Simulation summary

With r2SCAN shifted to the HSE06 gap, we obtain for barium ruthenate (space group P3m1, no. 156) a refractive index at 589 nm (across c) of 2.07 and a refractive index at 589 nm (along c) of 0.91.
With r2SCAN+rVV10 shifted to the HSE06 gap, we obtain for Ag₂CaSiSe₄ (space group I222, no. 23) a refractive index at 589 nm (along a) of 3.04, a refractive index at 589 nm (along b) of 2.69 and a refractive index at 589 nm (along c) of 2.98.
With r2SCAN+rVV10 shifted to the HSE06 gap, we obtain for cesium gold selenide (CsAuSe₃) (space group C2/c, no. 15) a refractive index at 589 nm (at 25° from c) of 2.84, a refractive index at 589 nm (along b) of 3.12 and a refractive index at 589 nm (at 47° from a) of 3.52.
With r2SCAN shifted to the HSE06 gap, we obtain for thorium titanate (space group C2/c, no. 15) a refractive index at 589 nm (at 39° from a) of 2.17, a refractive index at 589 nm (along b) of 2.27 and a refractive index at 589 nm (at 14° from c) of 2.30.
Calculations on BiCaO₂At (space group I4mm, no. 107) with r2SCAN shifted to the HSE06 gap yield a refractive index at 589 nm (across c) of 2.67 and a refractive index at 589 nm (along c) of 2.39.
With r2SCAN shifted to the HSE06 gap, we obtain for lead copper uranium sulfide (Pb₂CuUS₅) (space group Cmc2₁, no. 36) a refractive index at 589 nm (along a) of 3.57, a refractive index at 589 nm (along b) of 3.67 and a refractive index at 589 nm (along c) of 3.25.
Calculations on barium lanthanum tantalum oxide (Ba₃LaTa₃O₁₂) (space group R3m, no. 160) with r2SCAN shifted to the HSE06 gap yield a refractive index at 589 nm (across c) of 2.18 and a refractive index at 589 nm (along c) of 2.12. In the lab, Ba3LaTa3O12 (phase not stated) shows a refractive index of 2.161 (at 589 nm, middle principal value).
Calculations on cesium thallium manganese chloride (Cs₂TlMn₂Cl₇) (space group I4/mmm, no. 139) with r2SCAN+U+rVV10 shifted to the HSE06 gap yield a refractive index at 589 nm (across c) of 1.84 and a refractive index at 589 nm (along c) of 1.83.
Calculations on beta-titanium trichloride (space group P6₃/mcm, no. 193) with r2SCAN+U+rVV10 shifted to the HSE06 gap yield a refractive index at 589 nm (across c) of 1.94 and a refractive index at 589 nm (along c) of 2.18. Experiment gives TiCl3 (P63/mcm) a refractive index of 1.85 (at 700 nm, optical interference during film growth).
Calculations on potassium barium cadmium arsenide (K₂BaCdAs₂) (space group Pmc2₁, no. 26) with r2SCAN+rVV10 shifted to the HSE06 gap yield a refractive index at 589 nm (along a) of 3.70, a refractive index at 589 nm (along b) of 3.30 and a refractive index at 589 nm (along c) of 3.46.
With r2SCAN+U shifted to the HSE06 gap, we obtain for AgMn3(H2AsO4)(AsO4)2 (space group C2/c) a refractive index at 589 nm (at 44° from c) of 1.84, a refractive index at 589 nm (at 21° from a) of 1.85 and a refractive index at 589 nm (along b) of 1.87.
Calculations on sodium chromium uranium oxide (NaCrU₂O₈) (space group Cmmm, no. 65) with r2SCAN+U shifted to the HSE06 gap yield a refractive index at 589 nm (along a) of 2.38, a refractive index at 589 nm (along b) of 2.07 and a refractive index at 589 nm (along c) of 2.40.
With r2SCAN+rVV10 shifted to the HSE06 gap, we obtain for C₃₄H₄₄ (space group P-1, no. 2) a refractive index at 589 nm (at 31° from b) of 1.60, a refractive index at 589 nm (at 15° from c) of 2.26 and a refractive index at 589 nm (at 46° from a) of 2.90.
Calculations on URb₂I₄F₂ (space group C2/m, no. 12) with r2SCAN+U shifted to the HSE06 gap yield a refractive index at 589 nm (at 43° from c) of 1.71, a refractive index at 589 nm (at 42° from a) of 1.83 and a refractive index at 589 nm (along b) of 1.85.
Calculations on cesium thallium iodide (Cs₂TlI₅) (space group I4mm, no. 107) with r2SCAN+rVV10 shifted to the HSE06 gap yield a refractive index at 589 nm (across c) of 2.58 and a refractive index at 589 nm (along c) of 2.55.
Calculations on Ca₃Ge₂As₄ (space group P2₁/c, no. 14) with r2SCAN shifted to the HSE06 gap yield a refractive index at 589 nm (at 17° from a) of 3.87, a refractive index at 589 nm (along b) of 3.92 and a refractive index at 589 nm (at 39° from c) of 4.44.
Calculations on SiH2ClF (space group Cmc21) with r2SCAN+rVV10 shifted to the HSE06 gap yield a refractive index at 589 nm (along a) of 1.54, a refractive index at 589 nm (along b) of 1.64 and a refractive index at 589 nm (along c) of 1.52.
Calculations on thallium bismuth manganese chloride (TlBiMnCl₆) (space group P-31c, no. 163) with r2SCAN+U+rVV10 shifted to the HSE06 gap yield a refractive index at 589 nm (across c) of 2.03 and a refractive index at 589 nm (along c) of 1.99.
With r2SCAN shifted to the HSE06 gap, we obtain for CuSiO₃·H₂O dioptase a refractive index at 589 nm (across c) of 1.64 and a refractive index at 589 nm (along c) of 1.70.
Calculations on CaCuMg30O32 (space group P4/mmm) with r2SCAN shifted to the HSE06 gap yield a refractive index at 589 nm (across c) of 1.66 and a refractive index at 589 nm (along c) of 1.67.
With r2SCAN+rVV10 shifted to the HSE06 gap, we obtain for C₃H₅ClN₂O (space group P2₁/c, no. 14) a refractive index at 589 nm (at 34° from a) of 1.62, a refractive index at 589 nm (along b) of 1.75 and a refractive index at 589 nm (at 16° from c) of 1.80.
With r2SCAN shifted to the HSE06 gap, we obtain for NaMgGaS₃O₁₂ (space group R3c, no. 161) a refractive index at 589 nm (across c) of 1.57 and a refractive index at 589 nm (along c) of 1.58.
With r2SCAN+rVV10 shifted to the HSE06 gap, we obtain for bismuth cadmium chloride (BiCdCl) (space group Cm, no. 8) a refractive index at 589 nm (nearly perpendicular to the ab plane) of 3.00, a refractive index at 589 nm (along b) of 3.13 and a refractive index at 589 nm (at 8° from a) of 3.66.
Calculations on Fe₄OF₇ (space group Cmc2₁, no. 36) with r2SCAN+U shifted to the HSE06 gap yield a refractive index at 589 nm (along a) of 1.77, a refractive index at 589 nm (along b) of 1.65 and a refractive index at 589 nm (along c) of 1.90.